First-principles data

* δ1-molybdenum mononitride: PET-OMAD-S (machine-learned potential) formation energy from the elements -0.53 eV atom⁻¹; vs observed: MoN (phase not stated): formation enthalpy -17 kcal/mol
* trigonal Fe3CoPtNi (P3m1): DFT-LDA net magnetic moment μ 1.63 Bohr magnetons per atom
* (11-20) rhombohedral Al5P3As2 surface (R3m), d_slab = 3.9 Å: DFT (PBEsol) ionisation energy 5.87 eV
* (010) monoclinic Ge5STe4 surface (Cm), d_slab = 8.3 Å: DFT (PBE) CBM depth below vacuum 4.01 eV
* ZrTiVN3 (P3m1), (11-20) surface, 9.1 Å film: DFT (PBE) N(E) within ~0.2 eV of EF 0.508 states/eV per atom
* As2Se3 (C2/m): PET-OMAD-S+D3(BJ) (machine-learned potential) V/N 21.3 A^3/atom; vs observed: volume 23.13 Å³/atom (diffraction)
* millerite (NiS) (R3m): DFT (PBE) N(E) within ~0.2 eV of EF 0.519 states/eV per atom
* rhombohedral scandium aluminate (R32): DFT (PBEsol) V/N 10.1 A^3/atom; vs observed: ScAlO3 (Pnma): volume 9.30 Å³/atom (diffraction)
* rhombohedral GaBP2 (R3m), point defect Zn_Ga, +1% biaxial strain in the (0001) plane (cubic {111}), 1 in 7 substituted: DFT-LDA (remark: doubtful: it includes the strain energy of another functional's geometry) ΔE_sub 0.51 eV
* monoclinic Cd3ZnS2Se2 (Cm): DFT (PBEsol) formation energy from the elements -0.62 eV atom⁻¹
* NbMoS2Se2 (P-6m2), neutral Mo vacancy, 24-atom cell, from the pure elements: LAK (remark: doubtful: it includes the strain energy of another functional's geometry) formation enthalpy 5.29 eV
* hexagonal Ti5Ge3 (P63/mcm), neutral point defect V_Ti (8-fold site), supercell of 32 atoms, under germanium-rich conditions: MACE-MPA-0 (machine-learned potential) formation enthalpy 1.25 eV